Formula, Space group, Case, Functional, Result, expt.
Ag1 In2, R3m, 1 GPa, LDA, V/N 20.9 Å^3/atom, Ag1 In2 (I4/mcm) at ambient pressure: volume 22.17 Å³/atom (diffraction)
O8 Si1 Zr3, P4̄3m, +3.6% strain applied along the [110] axis, HSE06@PBE, calculated E_gap 5.63 eV, -